Q: What does DFT (PBEsol) give for KYS2 (potassium yttrium sulfide) in R-3m, #166 (+1.5% axial strain in the [1-100] direction)?
A: The computed smallest valence-to-conduction band gap at the same k-point is 2.934 eV.

Q: What does GW (G0W0 from PBE) give for HfSiO4 in Cmmm?
A: The computed smallest valence-to-conduction band gap at the same k-point is 3.855 eV.

Task: estimate the DFT (PBE) result for Li8TiGeO8 in Amm2, #38.
Answer: computed smallest valence-to-conduction band gap at the same k-point 4.456 eV

Experimentally, unstrained Ba3Zr2S7 (P42/mnm) has a band gap of 1.28 eV (single crystal, 295 K, photoluminescence peak).
Q: What does DFT (PBE) give for Ba3Zr2S7 (barium zirconium sulfide) in I4/mmm, #139 ((001)-plane biaxial strain: -0.8%)?
A: The computed smallest valence-to-conduction band gap at the same k-point is 0.794 eV.

Task: estimate the PBE0@PBE result for sodalite-type Ca4Al6O12S in I-43m, #217.
Answer: computed smallest valence-to-conduction band gap at the same k-point 5.534 eV

Task: estimate the DFT (PBE) result for ordered Sc0.5In0.25Al0.25N in Cm, #8 (at 5 gigapascals).
Answer: computed smallest valence-to-conduction band gap at the same k-point 1.600 eV

Q: What does GW (G0W0 from PBE) give for 1T-HfS2 in P-3m1, #164 (+3.38% shear, axes [1-100] and [11-20])?
A: The computed smallest valence-to-conduction band gap at the same k-point is 2.807 eV.

Task: estimate the GW (G0W0 from PBE) result for Cs2PdI6 (cesium palladium iodide) in I4/mmm, #139.
Answer: computed smallest valence-to-conduction band gap at the same k-point 0.904 eV

Q: What does hybrid DFT (HSE06) give for a sheet of MoSeTe?
A: The computed smallest valence-to-conduction band gap at the same k-point is 1.762 eV.

In experiments on unstrained SiO2 (P42/mnm), the optical gap is 8.75 eV (single crystal, 290 K, optical absorption threshold).
Q: What does DFT (PBEsol) give for SiO2 in Cmcm, #63 ((100)-plane biaxial strain: +0.5%)?
A: The computed smallest valence-to-conduction band gap at the same k-point is 5.478 eV.

Task: estimate the DFT (PBE) result for ordered Ga0.5InAl0.5O3 in R3, #146.
Answer: computed smallest valence-to-conduction band gap at the same k-point 2.316 eV

Task: estimate the PBE0@PBE result for a 2D form of AuAlSe2 (gold aluminum selenide) (under an in-plane biaxial strain of +0.75%).
Answer: computed smallest valence-to-conduction band gap at the same k-point 2.128 eV

In experiments on CsH (Fm-3m), the band gap is 4.4 eV (at zero pressure).
Task: estimate the GW (G0W0 from PBE) result for rock-salt CsH in Fm-3m.
Answer: computed smallest valence-to-conduction band gap at the same k-point 4.197 eV

Q: What does HSE06@PBE give for Sn3GeO4 in Cm (at 1.5 GPa)?
A: The computed smallest valence-to-conduction band gap at the same k-point is 2.324 eV.

Task: estimate the vdW-DF2 result for Cd2SSe in R3m.
Answer: computed smallest valence-to-conduction band gap at the same k-point 0.295 eV

Task: estimate the HSE06@PBE result for ordered Mg0.5Zn0.5SiN2 in Pc, #7.
Answer: computed smallest valence-to-conduction band gap at the same k-point 5.283 eV

Task: estimate the PBE0 result for Ti4PdPt3Si4 (titanium palladium platinum silicide) in P-43m, #215.
Answer: computed smallest valence-to-conduction band gap at the same k-point 2.288 eV

Experiment gives HfO2 (phase not stated) a smallest direct gap of 5.9 eV.
Q: What does DFT (PBEsol) give for HfO2 (hafnium oxide) in P42/nmc, #137?
A: The computed smallest valence-to-conduction band gap at the same k-point is 4.642 eV.

Q: What does HSE06@PBE give for a 2D form of GeS (fixed GeSe cell)?
A: The computed smallest valence-to-conduction band gap at the same k-point is 2.153 eV.

Task: estimate the GW (G0W0 from PBE) result for Mg3STe2 in P3m1, #156.
Answer: computed smallest valence-to-conduction band gap at the same k-point 2.882 eV

Q: What does HSE06@PBE give for CaZnAsI in Pmm2?
A: The computed smallest valence-to-conduction band gap at the same k-point is 2.330 eV.

Experiment gives GaAlO3 (alloy, R-3c) a band gap of 6.45 eV (film, XPS energy-loss onset).
Q: What does PBE0@PBE give for monoclinic GaAlO3 in C2/m (+1.5% biaxial strain in the (001) plane)?
A: The computed smallest valence-to-conduction band gap at the same k-point is 5.769 eV.

Task: estimate the hybrid DFT (HSE06) result for ordered Hg0.5Cd0.5Se in P3m1, #156 (fixed HgZnSe2 cell).
Answer: computed smallest valence-to-conduction band gap at the same k-point 0.831 eV

Task: estimate the HSEsol result for a 2D form of ScTeCl.
Answer: computed smallest valence-to-conduction band gap at the same k-point 3.022 eV

Q: What does rVV10 give for GeSc3SbSe7 in P3m1?
A: The computed smallest valence-to-conduction band gap at the same k-point is 0.903 eV.

Task: estimate the DFT (PBEsol) result for SnC in P63mc.
Answer: computed smallest valence-to-conduction band gap at the same k-point 0.871 eV

Q: What does HSE06@PBE give for MgZnHfSnO6 in R3, #146 (-1.2% axial strain in the [0001] direction)?
A: The computed smallest valence-to-conduction band gap at the same k-point is 5.114 eV.

Q: What does HSE06@PBE give for LiSrP (lithium strontium phosphide) in P-62m, #189?
A: The computed smallest valence-to-conduction band gap at the same k-point is 2.164 eV.

Task: estimate the mBJ result for Sc6InN7 in C2/m (+6.75% shear strain between [010] and [100]).
Answer: computed smallest valence-to-conduction band gap at the same k-point 1.751 eV

Task: estimate the PBE0@PBE result for ordered Si0.375Ge0.625 in P-43m, #215 ((001)-plane biaxial strain: +0.5%).
Answer: computed smallest valence-to-conduction band gap at the same k-point 1.616 eV

Task: estimate the hybrid DFT (HSE06) result for Al3As2Sb in Imm2, #44 (uniaxial [100] strain of +2.4%, laterally clamped).
Answer: computed smallest valence-to-conduction band gap at the same k-point 1.879 eV

Q: What does hybrid DFT (HSE06) give for RbPbBr2I in P4/mmm?
A: The computed smallest valence-to-conduction band gap at the same k-point is 2.028 eV.